{"formula": "La5O4(SeO3)2Cl3", "sg": "C2/m", "xc": "r2SCAN", "volume [Å3/atom]": 18.5}
{"formula": "Ti2MgO4", "sg": "P1, triclinic", "xc": "r²SCAN+U", "volume [Å3/atom]": 11.2}
{"formula": "SnNiLa2O6", "sg": "R-3, rhombohedral", "xc": "r²SCAN+U", "volume [Å3/atom]": 12.9}
{"formula": "Ni4MgY2Ge3", "sg": "P-4m2, tetragonal", "xc": "r2SCAN", "volume [Å3/atom]": 16.1}
{"formula": "In3Ag2IrMg3", "sg": "P-62m, hexagonal", "xc": "r2SCAN", "volume [Å3/atom]": 19.4}
{"formula": "Al2Pd8Zr", "sg": "Immm, orthorhombic", "xc": "r2SCAN", "volume [Å3/atom]": 15.5}
{"formula": "Y3Pd2Sn3", "sg": "P-62m", "xc": "r2SCAN", "volume [Å3/atom]": 23.5}
{"formula": "AlPt2SrSi", "sg": "I-4m2, tetragonal", "xc": "r2SCAN", "volume [Å3/atom]": 19.3}
{"formula": "Ti3Tb2Ge4", "sg": "Pnma, orthorhombic", "xc": "r2SCAN", "volume [Å3/atom]": 18.9}
{"formula": "SnAlBa", "sg": "Pnma, orthorhombic", "xc": "r2SCAN", "volume [Å3/atom]": 32.0}
{"formula": "MnK2F6", "sg": "P6_3mc, hexagonal", "xc": "r²SCAN+U", "volume [Å3/atom]": 14.3}
{"formula": "CuK2F4", "sg": "I4/mmm, tetragonal", "xc": "r²SCAN+U", "volume [Å3/atom]": 15.4, "measured": "volume = 15.64 Å³/atom (diffraction)"}
{"formula": "Na2CaPbF6", "sg": "R3", "xc": "r2SCAN", "volume [Å3/atom]": 15.2}
{"formula": "PtCoZrMg", "sg": "F-43m, cubic", "xc": "r2SCAN", "volume [Å3/atom]": 16.3}
{"formula": "Ga2Pt2ScY", "sg": "P-3m1, trigonal", "xc": "r2SCAN", "volume [Å3/atom]": 18.5}
{"formula": "BiZnTi6", "sg": "Pm-3, cubic", "xc": "r2SCAN", "volume [Å3/atom]": 17.5}
{"formula": "Ti4Sr2O9F2", "sg": "C2/m, monoclinic", "xc": "r2SCAN", "volume [Å3/atom]": 12.3}
{"formula": "GaZn3Au4Ca2", "sg": "P-4m2, tetragonal", "xc": "r2SCAN", "volume [Å3/atom]": 20.2}
{"formula": "Rh6MoW", "sg": "P-6m2, hexagonal", "xc": "r2SCAN", "volume [Å3/atom]": 14.0}
{"formula": "C8H6AgN3", "sg": "P2_1/c, monoclinic", "xc": "r²SCAN+rVV10", "volume [Å3/atom]": 10.0}
{"formula": "Co3Fe5", "sg": "I4/mmm, tetragonal", "xc": "r2SCAN", "volume [Å3/atom]": 11.4}
{"formula": "ZnRh5Ta4", "sg": "P4/mmm, tetragonal", "xc": "r2SCAN", "volume [Å3/atom]": 15.2}
{"formula": "C16H21AlClN", "sg": "P-1, triclinic", "xc": "r²SCAN+rVV10", "volume [Å3/atom]": 9.4}
{"formula": "IrDy6O12", "sg": "R-3, rhombohedral", "xc": "r2SCAN", "volume [Å3/atom]": 13.4}
{"formula": "Ni9Mn2Hf", "sg": "P4/mmm, tetragonal", "xc": "r2SCAN", "volume [Å3/atom]": 11.7}
{"formula": "Rb3Ce3CrSe8", "sg": "R-3m", "xc": "r²SCAN+rVV10", "volume [Å3/atom]": 32.5}
{"formula": "Cr2B", "sg": "C2/m, monoclinic", "xc": "r2SCAN", "volume [Å3/atom]": 9.3, "measured": "Cr2B (I4/mcm): volume = 9.67 Å³/atom (diffraction)"}
{"formula": "CsFeS2O8", "sg": "P-3m1, trigonal", "xc": "r²SCAN+U", "volume [Å3/atom]": 16.4}
{"formula": "Ti5Mg", "sg": "P-6m2, hexagonal", "xc": "r2SCAN", "volume [Å3/atom]": 18.0}
{"formula": "PbAuPr", "sg": "P6_3/mmc, hexagonal", "xc": "r2SCAN", "volume [Å3/atom]": 26.9}
{"formula": "C5H9NO2PbS", "sg": "P21", "xc": "r²SCAN+rVV10", "volume [Å3/atom]": 9.7, "measured": "volume = 9.93 Å³/atom (123 K, diffraction)"}
{"formula": "Ca5Pt2Ge", "sg": "I4/mcm", "xc": "r2SCAN", "volume [Å3/atom]": 26.1}